| formula | symmetry | system | functional | remark | calculated VBM–CBM gap [eV] | experiment |
|---|---|---|---|---|---|---|
| V7Ge | I4/mmm | (100)-oriented surface, 10.5 Å film | hybrid DFT (HSE06) | - | 0.00 | - |
| TaAlCo4 | F-43m | - | WC | - | 0.00 | - |
| Ga2SSeTe | Cm | - | MS1 | - | 1.02 | - |
| ordered Hf0.25Ti0.75As0.5P0.5 | P3m1 | (11-20)-oriented surface, 3.6 Å film | hybrid DFT (HSE06) | - | 0.00 | - |
| Ru4Ni | Immm | (001)-oriented surface, 6.5 Å film | hybrid DFT (HSE06) | - | 0.00 | - |
| Zr3Pt3ZnAl2 | Amm2 | (010) surface, 18.3 Å film | r2SCAN+SOC | - | 0.00 | - |
| Sn4Ge10SiC | P1 | - | MGGAC | - | 0.27 | - |
| La3IrSn3Ge2 | P-62m | (10-10)-oriented surface, 13.2 Å film | DFT (r2SCAN) | - | 0.00 | - |
| ScAgTe2 | P-421m | (001)-oriented surface, 9.1 Å film | DFT (r2SCAN) | - | 1.44 | - |
| Sc2BiSbTe6 | Pm | sheet, 1 layer | r2SCAN+rVV10 | - | 1.32 | - |
| Ti8Ta | I4/mmm | (110)-oriented surface, 6.1 Å film | r2SCAN+D3(BJ)-ATM | - | 0.00 | - |
| Nb2VW9 | Immm | - | DFT (r2SCAN) | - | 0.00 | - |
| Hf4PtS10 | C2/m | sheet, 2 layers | r2SCAN+D3(BJ) | - | 1.46 | - |
| ordered In0.8Al0.2P0.4As0.6 | Cm | (010)-oriented surface, 4.2 Å film | hybrid DFT (HSE06) | - | 2.40 | - |
| CoNiCu2 | R-3m | (11-20)-oriented surface, 4.9 Å film | DFT (PBEsol) | - | 0.00 | - |
| ScCoC2 | P4/nmm | (100)-oriented surface, 11.6 Å film | HISS | - | 0.00 | - |
| KFeAgF6 | C2 | - | optB88-vdW | - | 0.63 | - |
| Ti2GeN | R-3m | (11-20)-oriented surface, 9.0 Å film | DFT-LDA | - | 0.00 | - |
| Ba2Cu2O3 | - | (100) film, about 13 Å thick (on the ordered crystal's own axes) | hybrid DFT (HSE06) | - | 3.27 | - |
| CdSiN2 | Pna21 | (010)-oriented surface, 6.7 Å film | SCAN+rVV10 | - | 1.72 | - |
| MgScPd6 | P4/mmm | - | DFT (PBEsol) | - | 0.00 | - |
| GeSi2 | P21/m | (010) surface, 7.8 Å film, hydrogen-capped | r2SCAN+rVV10 | - | 1.43 | - |
| Zr2N2S | P-3m1 | (11-20) surface, 3.6 Å film | TPSS | - | 0.94 | Zr2N2S (P63/mmc): optical gap 2.9 eV (film, nanostructure, 99 nm, ellipsometry) |
| NaSnF2Br | P21/m | - | hybrid DFT (HSE06) | - | 4.22 | - |
| Ta3Mo8 | C2/m | - | hybrid DFT (HSE06) | - | 0.00 | - |
| ordered In0.8Al0.2N | I-4m2 | - | HSE12 | - | 1.40 | - |
| Sr6InAl | I4/mmm | (100) surface, 8.6 Å film | hybrid DFT (HSE06) | - | 0.00 | - |
| UIr2Ge2 | P4/nmm | (100)-oriented surface, 8.3 Å film | DFT (PBEsol) | not the ground state | 0.00 | - |
| YbAl2Si2 | P-3m1 | (11-20)-oriented surface, 4.1 Å film | hybrid DFT (HSE06) | - | 0.88 | - |
| Zr3Ru2Si4 | C2/m | - | hybrid DFT (HSE06) | - | 0.00 | - |
| WTaPt2 | C2/m | - | DFT (r2SCAN) | - | 0.00 | - |
| Cs2MgCl4 | I4/mmm | - | MS2 | - | 5.55 | - |